First-principles data

Calculations on LiCa₂Si₃ (Fmmm) with DFT (r2SCAN) yield a volume of 21 Å3/atom. Experimentally, LiCa2Si3 (Pnnm) has a volume of 21.59 Å³/atom (diffraction).
Calculations on NaInTe₂ (Ibam) with r2SCAN+rVV10 yield a volume of 31 Å3/atom. Experimentally, NaInTe2 (I4/mcm) has a volume of 31.53 Å³/atom (diffraction).
Calculations on ZnSnF4 (C2/c) with DFT (PBEsol) yield a volume of 13 Å3/atom.
With DFT (r2SCAN), we obtain for BiNi₂O₄ (Fd-3m) a volume of 12 Å3/atom.
With DFT (r2SCAN), we obtain for TiCu₂Al₂Si₃P₈ (P-4) a volume of 19 Å3/atom.
Calculations on SbB₃Se₆ (P-1) with r2SCAN+rVV10 yield a volume of 27 Å3/atom.
With DFT (r2SCAN), we obtain for Al₂Si₂O₇ (P-1) a volume of 8 Å3/atom.
With DFT (r2SCAN), we obtain for CsTa₆W₃Si₁₈N₃₆ (P-6m2) a volume of 14 Å3/atom.
Calculations on CaAlBO₄ (Pnma) with DFT (r2SCAN) yield a volume of 10 Å3/atom. In the lab, CaAlBO4 (Ccc2) shows a volume of 12.89 Å³/atom (diffraction).
Calculations on La2Ce2O7 (Fd-3m) with r2SCAN+rVV10 yield a volume of 16 Å3/atom.
With DFT (r2SCAN), we obtain for BaNi2P4 (I4/mmm) a volume of 18 Å3/atom.
With r2SCAN+rVV10, we obtain for Ag16Cd7Mn2Sn7Te24S6I2 (Cm) a volume of 31 Å3/atom.